Calculated properties

When Sn₃S₂Se₄ (P-3m1, trigonal) (P-3m1 site ordering, fraction of unlike pairs = 33%) is calculated with HSEsol, the calculated E_gap is 1.20 eV.
We ran GGA-PBEsol on LaRu₂Si (Cmcm, orthorhombic) and found that its calculated E_gap is 0.00 eV.
In experiments on PbS0.5Se0.5 (alloy, Fm-3m), the band gap is 0.33 eV (300 K). We ran mBEEF on Pb2SSe (I41/amd) and found that its calculated E_gap is 0.79 eV.
We ran B1WC on SnGeAs₄Te₈ (C2/m, monoclinic) (remark: doubtful) and found that its calculated E_gap is 0.53 eV.
We ran PBEsol+SOC on TaTiMoPd (P4mm, tetragonal) (strained +3% in shear between [100] and [001]) and found that its calculated E_gap is 0.00 eV.
When In₂SnSi₃O₁₁ (P1, triclinic) is calculated with HSE06+D3(BJ), the calculated E_gap is 3.98 eV.
We ran evGW@r2SCAN on Mg₂Be₄Se₃Te₃ (P3m1, trigonal) (fixed Cd₂Be₄Se₃Te₃ cell) and found that its calculated E_gap is 2.82 eV.
When BaIrRh2In4 (R-3m) is calculated with PBEsol+DMFT, the calculated E_gap is 0.00 eV.
We ran r²SCAN on Mo₂ZrTiSi₄ (Pm, monoclinic) and found that its calculated E_gap is 0.00 eV.
Experiment gives unstrained H4MnAs3NS6 (R3) a band gap of 2.08 eV (optical absorption edge). When H4MnAs3NS6 (R3) (+0.75% biaxial strain in the (0001) plane) is calculated with HSE, the calculated E_gap is 3.01 eV.
When Sr2Bi2O7 (C2/m) is calculated with evGW0@r2SCAN, the calculated E_gap is 3.25 eV.
When MgGa2S2Se2 (P1) is calculated with evGW0@r2SCAN, the calculated E_gap is 3.94 eV.